First-principles data

ZrTiPdIn (P4mm), (110) surface, 10.6 Å film by HSE06 => density of states within about 0.2 eV of the Fermi level 0.553 states/eV per atom
In₂AlPAs₂ (P3m1), Ge_As defect (site 3 of 4), 1 out of 16 by r²SCAN (remark: doubtful: the moment doesn't fit the electron count, so bands are partly filled on this k-mesh) => net spin moment of the cell 0.556 μB, largest spin moment on one atom 0.109 μB
Ir₃Si (I4/mcm), Sn_Ir defect (12-fold site), 1 out of 24 by vdW-DF-cx => density of states within about 0.4 eV of the Fermi level 0.517 states/eV per atom
Pt3S2Te3Se, sheet by LDA (remark: doubtful) => ionization potential 5.18 eV
Heusler NbCo₂Al by TM => density of states within about 0.4 eV of the Fermi level 0.285 states/eV per atom, spin polarisation near the Fermi level 90.10 %, largest spin moment on one atom 1.067 μB [measured: ordered moment 0.67 μB (for Co)]
Cs₂TcBr₆(110) slab (Fm-3m), 11.1-Å-thick slab by HSE06 => work function 5.77 eV
cubic BaSnO₃, Si_Sn defect, Si doping level: 12.5% by HSE06 => calculated widest gap near the Fermi level 2.387 eV, calculated gap between filled and empty levels 2.387 eV [measured: undoped BaSnO3 (cubic perovskite, Pm-3m): band gap 2.97 eV (single crystal, 300 K, STEM-EELS)]
NbWMo₂ (Immm) by r²SCAN => volume 16.2 Å³/atom